r²SCANh gives AlP [#39] a calculated electronic band gap of 2.90 eV. Experiment gives AlP (F-43m) a band gap of 2.45 eV (300 K, indirect absorption edge).
hybrid DFT (HSE06) gives Cd3In2Si3O12 [#230] a calculated electronic band gap of 3.92 eV.
hybrid DFT (HSE06) gives HgMnF6 [#148] a calculated electronic band gap of 4.45 eV.
r²SCAN+rVV10 gives LiSrAs [#62] a calculated electronic band gap of 1.44 eV.
DFT (r2SCAN) gives Mn3Fe2Se6 [#21] a calculated electronic band gap of 0.56 eV.
DFT-PBE gives EuIr2 [Fd-3m] a calculated electronic band gap of 0.00 eV. Experiment gives it a band gap of 0 eV (a metal, no gap).
hybrid DFT (HSE06) predicts that MgAgSb [F-43m] has a calculated electronic band gap of 0.00 eV. Experiment gives MgAgSb (I-4c2) a band gap of 0.16 eV (estimate from experiment).
G0W0 with spin-orbit coupling gives Pb3AlF9·H2O [P-1] a calculated electronic band gap of 7.38 eV.
hybrid DFT (HSE06) predicts that MgBeH4 [#82] has a calculated electronic band gap of 5.65 eV.
hybrid DFT (HSE06) predicts that Cs2LaBr5 [P21/m] has a calculated electronic band gap of 5.38 eV.
r²SCANh predicts that Lu2ZnHfO6 [#73] has a calculated electronic band gap of 4.61 eV.
DFT (r2SCAN) gives RbCdIn2P3 [#156] a calculated electronic band gap of 0.80 eV.
r²SCAN+U gives Cs4Mo2O7(O2) [#1] a calculated electronic band gap of 2.33 eV.
an optimally tuned hybrid with spin-orbit coupling predicts that Rb2Te2 [P2/m] has a calculated electronic band gap of 1.95 eV.
hybrid DFT (HSE06) gives KSbS2 [#9] a calculated electronic band gap of 2.53 eV. As measured, KSbS2 (C2/c) has a band gap of 1.67 eV (polycrystal, 300 K, database entry flagged as not calculated).
hybrid DFT (HSE06) gives LuBiO3 [R-3] a calculated electronic band gap of 4.09 eV.
hybrid DFT (HSE06) gives RbKTiSe3 [#63] a calculated electronic band gap of 1.99 eV.
r²SCAN+rVV10 gives GdZnI5 [P-1] a calculated electronic band gap of 2.36 eV.
hybrid DFT (HSE06) gives Tl2Pt3SeS3 [#2] a calculated electronic band gap of 0.85 eV.
HSE06+D3 predicts that Ta2CS2 [#166] has a calculated electronic band gap of 0.00 eV.
hybrid DFT (HSE06) predicts that K3BF6 [Fm-3m] has a calculated electronic band gap of 8.61 eV.
GW (G0W0@r²SCAN) predicts that Li2Ba2BeSi5O14 [#5] (start: r²SCAN) has a calculated electronic band gap of 8.21 eV.
hybrid DFT (HSE06) predicts that NaCu2InI6 [#12] has a calculated electronic band gap of 0.36 eV.
hybrid DFT (HSE06) predicts that MgPd3O4 [#218] has a calculated electronic band gap of 0.82 eV.